DFT results

YRhZn4 (space group F-43m) by WC => hole eff. mass (directional harmonic avg.) 0.136 m0
Bi2O2Se (space group I4/mmm), -0.8% uniaxial strain along [100] by HLE17 => hole eff. mass (directional harmonic avg.) 0.563 m0; vs expt.: unstrained Bi2O2Se (I4/mmm): hole mass = 0.3 m_e (single crystal, transverse, ARPES)
Na2MnS2 (space group Ibam) by GGA-PBEsol (remark: not the ground state) => hole eff. mass (directional harmonic avg.) 0.688 m0, Voigt–Reuss–Hill shear modulus 13.59 GPa, Hill-averaged Young's modulus 35.89 GPa, maximum site-projected spin moment 4.106 μ_B, Poisson's ratio from the Hill-averaged bulk and shear moduli 0.321, polycrystalline P-wave velocity 4.483 km s⁻¹
ordered PbS0.25Te0.75 (space group R-3m), +1.5% isotropic strain within the (0001) plane by GGA-PBEsol (remark: doubtful) => hole eff. mass (directional harmonic avg.) 0.114 m0